First-principles data

## Cs₂NaMnCl₆ [#139]
r2SCAN+rVV10 results
largest atomic moment: 3.63 μB
magnetisation: 0.17 T
lead of parallel spins over the best other order: 4.5 meV per magnetic atom

## FeCo2Ir2 [P63/mmc]
r²SCAN results
largest atomic moment: 2.94 μB
magnetisation: 0.21 T
size of the spin polarisation at Fermi level: 25 %
lead of parallel spins over the best other order: -55.1 meV per magnetic atom

## FeAlMoO₄ [#74]
r2SCAN+U results
largest atomic moment: 3.36 μB
magnetisation: 0.00 T
lead of parallel spins over the best other order: -112 meV per magnetic atom

## CrRh2Te4 [C2/m]
GGA-PBE results
largest atomic moment: 3.14 μB
magnetisation: 0.00 T
size of the spin polarisation at Fermi level: 0.0 %
lead of parallel spins over the best other order: -31 meV per magnetic atom

## FeTe₃I₂ [#63]
r²SCAN results
remark: the magnetic order is undecided
largest atomic moment: 2.80 μB
magnetisation: 0.00 T

## Na₃Mn₄O₈ [#12]
GGA-PBE results
largest atomic moment: 3.12 μB
magnetisation: 0.07 T
lead of parallel spins over the best other order: -85 meV per magnetic atom

## Li₂FeTe₂ [#72]
r²SCAN results
largest atomic moment: 3.27 μB
magnetisation: 0.00 T
lead of parallel spins over the best other order: -49 meV per magnetic atom

## brownmillerite-type Sr₂CoGaO₅
r²SCAN results
remark: the magnetic order is undecided
largest atomic moment: 2.46 μB
magnetisation: 0.00 T
size of the spin polarisation at Fermi level: 0.0 %
lead of parallel spins over the best other order: -3 meV per magnetic atom

## Co5S4Br2 [P-3m1]
r2SCAN+rVV10 results
largest atomic moment: 2.05 μB
magnetisation: 0.00 T
size of the spin polarisation at Fermi level: 0.0 %
lead of parallel spins over the best other order: -72 meV per magnetic atom

## Fe2O3 [C2/m]
HSE06+D3 results
largest atomic moment: 3.94 μB
magnetisation: 0.00 T
lead of parallel spins over the best other order: -258 meV per magnetic atom
lab value: Fe2O3 (α, corundum, R-3c): ordered moment = 5 μB (for Fe, approximate, neutron diffraction); Fe2O3 (γ): saturation magnetisation = 0.478 T (298 K)

## FeVMoO₇ [#31]
r2SCAN+U results
largest atomic moment: 3.98 μB
magnetisation: 0.00 T
lead of parallel spins over the best other order: -6 meV per magnetic atom
lab value: FeVMoO7 (P-1): ordered moment = 4 μB (for Fe, at 4 K, by neutron diffraction)

## K₄Ca₂Co₉Ni₄Sb [#140]
r²SCAN results
remark: the magnetic order is undecided
largest atomic moment: 1.99 μB
magnetisation: 0.52 T
size of the spin polarisation at Fermi level: 68 %
lead of parallel spins over the best other order: 0.0 meV per magnetic atom

## Mn3Au11 [C2/m]
r²SCAN results
largest atomic moment: 4.30 μB
magnetisation: 0.00 T
size of the spin polarisation at Fermi level: 0.0 %
lead of parallel spins over the best other order: -8 meV per magnetic atom

## CsNbBr₃ [#187]
r2SCAN+rVV10 results
largest atomic moment: 1.58 μB
magnetisation: 0.00 T
lead of parallel spins over the best other order: -186 meV per magnetic atom

## BaMn(CO₃)F₂ [#176]
r2SCAN+U results
largest atomic moment: 4.15 μB
magnetisation: 0.00 T
lead of parallel spins over the best other order: -8 meV per magnetic atom

## GdLuMn₂I [#186]
r2SCAN+rVV10 results
largest atomic moment: 7.22 μB
magnetisation: 0.00 T
size of the spin polarisation at Fermi level: 0.0 %

## ScMn₆Ga₄Ge₂ [#191]
r²SCAN results
largest atomic moment: 3.26 μB
magnetisation: 0.00 T
size of the spin polarisation at Fermi level: 0.0 %
lead of parallel spins over the best other order: -62.1 meV per magnetic atom

## Os₂MnGe [#225]
r²SCAN results
largest atomic moment: 3.21 μB
magnetisation: 0.00 T
size of the spin polarisation at Fermi level: 0.0 %
lead of parallel spins over the best other order: -39 meV per magnetic atom

## Na5Ag2F8 [Immm]
r²SCAN results
largest atomic moment: 0.38 μB
magnetisation: 0.00 T
lead of parallel spins over the best other order: -7 meV per magnetic atom

## Gd2PdZn [Fm-3m]
GGA-PBE results
largest atomic moment: 7.02 μB
magnetisation: 0.00 T
size of the spin polarisation at Fermi level: 0.0 %
lead of parallel spins over the best other order: -20 meV per magnetic atom

## YMnAl [#74]
r²SCAN results
largest atomic moment: 3.82 μB
magnetisation: 0.00 T
size of the spin polarisation at Fermi level: 0.0 %
lead of parallel spins over the best other order: -59 meV per magnetic atom

## GdPtCu₃Zn [#160]
r2SCAN+rVV10 results
largest atomic moment: 7.06 μB
magnetisation: 0.00 T
size of the spin polarisation at Fermi level: 0.0 %
lead of parallel spins over the best other order: -6 meV per magnetic atom

## BaVO₃ [#11]
r2SCAN+U results
largest atomic moment: 0.73 μB

## LaMnSbO [P4/nmm]
r2SCAN+U results
largest atomic moment: 4.35 μB
magnetisation: 0.00 T
lead of parallel spins over the best other order: -248.9 meV per magnetic atom
lab value: ordered moment = 3.45 μB (for Mn, 1.5 K, neutron powder diffraction)

## CrOsO4 [Pnc2]
r2SCAN+U results
largest atomic moment: 2.33 μB
magnetisation: 0.00 T

## CuNiGa₄S₈ [#81]
r²SCAN results
largest atomic moment: 1.38 μB
magnetisation: 0.00 T
lead of parallel spins over the best other order: -77 meV per magnetic atom

## LiCr(BF₄)F₂ [#2]
r2SCAN+U results
largest atomic moment: 2.85 μB
magnetisation: 0.00 T
lead of parallel spins over the best other order: -500 meV per magnetic atom

## Rb₂TiVBr₆ [#164]
r2SCAN+U+rVV10 results
largest atomic moment: 2.55 μB
magnetisation: 0.00 T
lead of parallel spins over the best other order: -0.9 meV per magnetic atom

## NaCrSnO4 [Pm]
r²SCAN results
largest atomic moment: 2.45 μB
magnetisation: 0.00 T
lead of parallel spins over the best other order: -7 meV per magnetic atom

## Na₂MnP₂ [#72]
r²SCAN results
largest atomic moment: 2.17 μB
magnetisation: 0.00 T
size of the spin polarisation at Fermi level: 0.0 %
lead of parallel spins over the best other order: -48 meV per magnetic atom

## Gd₂PdPt₃Ge₄ [#115]
r²SCAN results
largest atomic moment: 7.11 μB
magnetisation: 0.00 T
size of the spin polarisation at Fermi level: 0.0 %
lead of parallel spins over the best other order: -5 meV per magnetic atom

## UV₂O₆ [#162]
r2SCAN+U results
largest atomic moment: 1.39 μB
magnetisation: 0.45 T
lead of parallel spins over the best other order: 5 meV per magnetic atom